Calculated properties

Y8Si5C [I-4, No. 82] (+1.2% isotropic strain within the (001) plane) was studied in r2SCAN meta-GGA, where its lattice constant a equals 8.686 Å, its lattice constant c equals 8.819 Å, its density equals 4.311 g/cm³, its mean distance to the nearest neighbour equals 2.755 Å, its shortest distance from Y to its first shell of neighbours equals 2.577 Å and its longest distance from Y to its first shell of neighbours equals 3.641 Å.

Within HLE17, Al2B3N5 [R3m, No. 160] (-2.25% isotropic strain within the (0001) plane) is found to have a calculated smallest direct gap of 4.552 eV.

Within AM05, SrSn5 [P6/mmm, No. 191] (remark: doubtful: it includes the strain energy of another functional's geometry) is found to have a formation energy of -0.30 eV per atom.

Within DFT (PBEsol), AlB2-type hafnium diboride (uniaxial strain ε = +1.5% along [11-20]) is found to have a volume of 9.8 Å³ per atom. Experimentally, unstrained HfB2 (P6/mmm) has a volume of 9.90 Å³/atom (diffraction).

Within HSE06 hybrid DFT, CaCd2Zn2Te5 [R3m, No. 160] (uniaxial strain ε = +0.75% along [0001]) is found to have a volume of 34.4 Å³ per atom.

Within DFT (PBEsol), SrMgAg [P4/nmm, No. 129] (at the lattice parameters of SrMgZn) is found to have a resistivity from phonons at 300 K (in the basal plane) of 10.86 μΩ cm, a resistivity from phonons at 300 K (along c) of 26.97 μΩ cm, an electron-phonon coupling constant λ of 0.304 and an electrons' mean free path at 300 K of 11.64 nm.

Zn3Ag [P-6m2] was studied in HSE06 hybrid DFT (remark: doubtful), where its density of states within about 0.2 eV of the Fermi level equals 0.170 states/eV per atom and its mean Fermi velocity equals 12.10 10⁵ m/s.

Within vdW-DF2, CuSn [P6/mmm] is found to have a density of states within about 0.2 eV of the Fermi level of 0.468 states/eV per atom.

Sr3S2Se [P-3m1, No. 164] was studied in DFT (PBEsol), where its volume equals 27.7 Å³ per atom.

Within PET-OMAD-S (machine-learned potential), AgGaC4P2N2 [Cmm2, No. 35] is found to have a formation energy of 0.83 eV per atom.

Within DFT (PBEsol), Nb5W [C2/m, No. 12] is found to have a volume of 17.1 Å³ per atom.

Ag3Cd [Pm-3m, No. 221] was studied in PBEsol+SOC, where its density of states within about 0.2 eV of the Fermi level equals 0.267 states/eV per atom and its mean Fermi velocity equals 12.67 10⁵ m/s.

HfSeTe [P3m1] was studied in vdW-DF3-opt1, where its volume equals 26.9 Å³ per atom.

Ba2AgO3 [Immm] was studied in HSE06 hybrid DFT, where its volume equals 18.1 Å³ per atom.

Within r2SCAN meta-GGA, Li3AgSr4As4 [I-42m, No. 121] is found to have a formation energy of -1.13 eV per atom.

Within r2SCAN meta-GGA, Li3POSe3 [Cm] is found to have a calculated band gap of 2.59 eV.

Within r2SCAN meta-GGA, Ga3AlSeTe2S3 [Cm, No. 8] is found to have a calculated band gap of 0.16 eV.

Within rev-vdW-DF2, Al4BAs5 [R3m, No. 160] is found to have a volume of 21.7 Å³ per atom.

Within r²SCAN+D3(BJ)-ATM, NbTi3CN3 [P3m1, No. 156] is found to have a density of states within about 0.2 eV of the Fermi level of 0.397 states/eV per atom, a spin polarisation near the Fermi level of 51.13 % and a largest spin moment on one atom of 0.595 μB.

Within WC, herzenbergite (stannous sulfide) (+2.4% isotropic strain within the (010) plane) is found to have a calculated smallest direct gap of 1.338 eV. As measured, unstrained SnS (alpha-SnS, orthorhombic Pnma) has a smallest direct gap of 1.3 eV (single crystal, 300 K, spectroscopic ellipsometry).

Within r2SCAN meta-GGA, Cs2P2SO5 [Imm2, No. 44] (+1% isotropic strain within the (001) plane) is found to have a volume of 24.1 Å³ per atom.

Within DFT (PBEsol), TiCo2Ge [Fm-3m, No. 225] (+1% isotropic strain within the (110) plane) is found to have a lowest optical phonon at the zone centre (negative if imaginary) of 206.0 cm⁻¹.

Within HSEsol, Li4RaSb2 [R-3m, No. 166] (-1% isotropic strain within the (0001) plane) (remark: without LO-TO splitting) is found to have a highest zone-center phonon of 383 cm⁻¹.

Ta2Ag [I4/mmm, No. 139] was studied in DFT (PBEsol) (remark: doubtful: the cell is unstable against strain in DFT), where its elastic constant C11 equals 321.6 GPa, its elastic constant C12 equals 121.2 GPa, its elastic constant C13 equals 122.3 GPa, its elastic constant C33 equals 275.1 GPa and its elastic constant C44 equals 72.92 GPa.